Task: estimate the r²SCAN result for the (10-11) Zr2Ru3OsSi2 surface [R3m] (remark: may be polar).
Answer: surface energy γ 2.6 J/m^2

Q: What does r²SCAN+D4 give for tungsten disulfide (WS2) [P31m]?
A: The calculated density is 7.36 g cm⁻³ and the energy above the convex hull of competing phases is 207 meV per atom.
As measured, WS2 (tungstenite, P63/mmc) has a density of 7.732 g/cm³ (calculated from X-ray cell).

Q: What does r²SCAN+rVV10 give for NiCoCrNbO6 [R3]?
A: The volume per atom is 10 Å^3/atom.

Task: estimate the r²SCAN+U result for the (100) Rb2Cu3O4 surface [C2/m].
Answer: valence band maximum below the vacuum level 1.3 eV

Q: What does r²SCAN+rVV10 give for AcSi [Cmcm]?
A: The calculated density is 7.47 g cm⁻³ and the cohesion energy is 4.98 eV/atom.

Q: What does HSEsol give for RaCd18Zn17Se35S [Cm]?
A: The calculated density is 5.58 g cm⁻³ and the energy above the convex hull of competing phases is 34 meV per atom.

Q: What does r²SCAN+U ΔSCF, scaled to measurement give for tricalcium silicate (Ca3SiO5) [P4/ncc]?
A: The estimated E_abs (Ce³⁺, lowest 4f→5d) is 3.09 eV.

Task: estimate the r²SCAN+U result for Y7Cu16MoO32 [C2].
Answer: volume per atom 11 Å^3/atom

Task: estimate the r²SCAN result for Hf13N12Te12 [P2/m].
Answer: calculated density 9.07 g cm⁻³, energy above the convex hull of competing phases 44 meV per atom, cohesion energy 5.90 eV/atom and electronic density of states at the Fermi level N(EF) 0.22 per eV per atom

Task: estimate the r²SCAN result for lanthanum tantalate (LaTaO4) [C2/c] (remark: without LO-TO splitting).
Answer: ω_max(Γ) 797 1/cm
Experiment gives LaTaO4 (P21/c) a highest zone-centre phonon of 832 cm⁻¹ (polycrystal, 97.5% dense, infrared reflectivity fit).

Q: What does r²SCAN, from the Fermi surface give for Ni25Si9 [P-3]?
A: The average Drude plasma frequency is 2.32 eV.

Task: estimate the r²SCAN result for MgCo2N2 [P-3m1].
Answer: ΔEf -0.2 eV/atom

Q: What does r²SCAN give for FeOsIrGe [F-43m]?
A: The magnetic moment is 1.1 Bohr magnetons per atom.

Q: What does r²SCAN give for W3B4 [P-4m2]?
A: The calculated density is 14.59 g cm⁻³, the energy above the convex hull of competing phases is 134 meV per atom, the cohesion energy is 7.19 eV/atom and the electronic density of states at the Fermi level N(EF) is 0.38 per eV per atom.

Task: estimate the the study of a defect (r²SCAN+rVV10, against HSE06's band edges) result for hydrogen in an interstitial position (H_i) in ordered In0.2Ga0.7Al0.1As [P1].
Answer: ΔEf of the defect at midgap under optimal growth conditions for its formation 1.96 eV

Task: estimate the r²SCAN result for HgB4Se4 [P-3m1].
Answer: magnetic moment 0.0 Bohr magnetons per atom

Q: What does HSE06 give for Sr10Ca2Al14O32Te [I-4]?
A: The calculated min. direct gap is 2.51 eV and the calculated fundamental gap including spin–orbit effects is 2.31 eV.

Q: What does HSE06 give for Be9Zn3As4Te6 [C222]?
A: The ΔEf is -0.3 eV/atom.

Q: What does r²SCAN give for Co2ScO2(BO3) [Pbam] (remark: the magnetic order is undecided)?
A: The magnetic moment is 0.0 Bohr magnetons per atom.

Q: What does r²SCAN give for Sr3In [Fm-3m]?
A: The magnetic moment is 0.0 Bohr magnetons per atom.

Q: What does r²SCAN+rVV10 give for CsInB2N2 [R-3m]?
A: The largest local moment is 0.08 μB, the magnetization is 0.01 T, the abs(P(EF)) is 14 % and the energy of the lowest non-ferromagnetic order relative to the ferromagnetic state is 14 meV per magnetic atom.

Q: What does r²SCAN+U give for calcium ferrite (CaFe2O4)?
A: The largest local moment is 3.97 μB, the magnetization is 0.00 T and the energy of the lowest non-ferromagnetic order relative to the ferromagnetic state is -96 meV per magnetic atom.
Experiment gives CaFe2O4 (Pnma) an ordered moment of 4 μB (for Fe, 4.2 K).

Q: What does RPBE give for the (110) LuRuAl surface [Cmcm]?
A: The N adsorption energy (RPBE) is -1.44 eV.

Q: What does r²SCAN+rVV10 give for Sr4Mg2RuO4 [I4/mmm]?
A: The shear modulus is 55 GPa and the elastic modulus (E) is 138 GPa.

Task: estimate the r²SCAN+rVV10 result for CsBa4O4 [Cmcm].
Answer: bulk modulus B0 18 GPa

Task: estimate the r²SCAN result for Sr7Pt7ScGaF48 [P1].
Answer: shear modulus 10 GPa and elastic modulus (E) 27 GPa

Q: What does DD-r²SCANH with spin-orbit coupling give for Sr4CaMgAl4N8 [C2]?
A: The smallest vertical gap relative to the band gap Eg, both from DD-r2SCANH is 0.00 eV.

Q: What does HSE06 give for Ca2Mg2Ta2O9 [P-3c1]?
A: The calculated min. direct gap is 6.12 eV, the calculated density is 5.82 g cm⁻³ and the energy above the convex hull of competing phases is 95 meV per atom.

Task: estimate the derived from the study of a defect (r²SCAN, against HSE06's band edges), and from the study of self-trapping (r²SCAN, with the carrier's self-interaction removed) result for Y3Zr4O12F [R3].
Answer: energy to replace an electron hole with H⁺ -1.23 eV

Q: What does HSE06 without dispersion (on r²SCAN+rVV10's structures) give for 6R-TaS2 [R3m] (scheme: MBD-FI, parts: layers)?
A: The exfoliation energy E_exf at the HSE06 level with no vdW term is -0.5 meV/Å².

Task: estimate the HSE06 result for sodium disilicate (Na2Si2O5) [I4/m].
Answer: calculated energy gap 5.8 eV

Q: What does r²SCAN give for W5Re2C7 [P-6m2]?
A: The calculated density is 15.85 g cm⁻³, the energy above the convex hull of competing phases is 97 meV per atom, the cohesion energy is 7.78 eV/atom and the electronic density of states at the Fermi level N(EF) is 0.17 per eV per atom.